CdMoN₂ (P6₃mc) (under uniaxial strain of -0.5% in the [0001] direction) was studied in r²SCAN, where its calculated band gap equals 0.00 eV. AuCuBr₆ (R3̄) (under biaxial strain of -1% in the (0001) plane) was studied in PBEsol+DMFT, where its calculated band gap equals 0.66 eV. MnAl₂Ge (Cmcm) was studied in SCAN+rVV10, where its calculated band gap equals 0.00 eV. Ti3TaMn4 (C2/m) was studied in HISS, where its calculated band gap equals 0.00 eV. Within LDA, As4Te3 (R-3m) (+0.8% biaxial strain in the (0001) plane) is found to have a calculated band gap of 0.00 eV. AgCu₂AsSO₃ (Cm) was studied in HSE06, where its calculated band gap equals 1.16 eV. Within HISS, TiNb₂WCo₂ (I4mm) is found to have a calculated band gap of 0.00 eV. SrZrTeO₆ (P312) was studied in LDA, where its calculated band gap equals 2.77 eV. HfSn₂S₄Se₂ (Cm) was studied in r²SCAN+D3(BJ), where its calculated band gap equals 0.77 eV. CaZrO₃ (P4/mbm) was studied in HSE06, where its calculated band gap equals 4.89 eV. Within HSE06, Sn₆Ge₇Pb₃ (Pm) (at a pressure of 2 GPa) is found to have a calculated band gap of 0.00 eV. Rb₂MnCl₆ (Fm3̄m) (++−− spin pattern) was studied in HSE06+SOC, where its calculated band gap equals 2.26 eV. Sr₂GeO₂S₂ (C2/m) (at the lattice parameters of Sr₂SnO₂S₂) was studied in mBJ, where its calculated band gap equals 2.93 eV. Within HSE06, AuTaNbSb3 (I212121) is found to have a calculated band gap of 0.00 eV. Fr9Bi2Sb (Immm) (-0.75% biaxial strain in the (010) plane) was studied in HSE06, where its calculated band gap equals 0.18 eV. Nb₂Se (P4/nmm) was studied in r²SCAN+D3(BJ), where its calculated band gap equals 0.00 eV. Within HSE06, RbLi₂BrCl₂ (Immm) (under uniaxial strain of +0.8% in the [010] direction) is found to have a calculated band gap of 6.06 eV. Within evGW@r²SCAN, AgBiTe₂ (R3m) is found to have a calculated band gap of 0.84 eV. Measurements on AgBiTe2 (rocksalt (B1), Fm-3m) find a band gap of 0.3 eV. Within WC, bcc Sr (under biaxial strain of +0.75% in the (111) plane) is found to have a calculated band gap of 0.00 eV. Measurements on unstrained Sr (Fm-3m) find a band gap of 0 eV (a metal, no gap). Within r²SCAN, KMnCl3 (Pm-3m) is found to have a calculated band gap of 3.82 eV. Within HSE06, BaSrH₂Br₄ (P1) (P1 ordered phase, 50% dissimilar pairs) is found to have a calculated band gap of 5.77 eV. Within HSE12s, Ca₄Sb₂S (I4̄2d) is found to have a calculated band gap of 1.70 eV. Cr4CP3 (C2) (at 12 GPa) was studied in PBEsol, where its calculated band gap equals 0.00 eV. Within rSCAN, SiP₂ (Pa3̄) (at the lattice parameters of GeP₂) is found to have a calculated band gap of 0.00 eV. When unstrained SiP2 (phase not stated) is measured, the band gap is 2.0 eV.